* orthorhombic Al4GaP3Se3 in Pmm2, orthorhombic: LDA volume 22 Å3/atom
* tetragonal In4GaAs4Sb in I-4m2, tetragonal, under biaxial strain of +0.75% in the (001) plane: HSE06 volume 29 Å3/atom
* Ti3InB in Pm-3m: PET-MAD-S 1.6 (machine-learned potential) volume 16 Å3/atom
* tetragonal Al2GeS in I-42d, tetragonal, under biaxial strain of -0.5% in the (110) plane: HSE06 volume 22 Å3/atom
* Cu2HgGeS2Te2 in Fmm2: r2SCAN-L volume 24 Å3/atom
* rhombohedral Y2ScAlS6 in R3, rhombohedral: LDA volume 21 Å3/atom
* PtB in P63/mmc: r2SCAN+SOC volume 11 Å3/atom [lab value: volume 9.91 Å³/atom (diffraction)]
* SrYScTe4 in P2/m: PBEsol volume 35 Å3/atom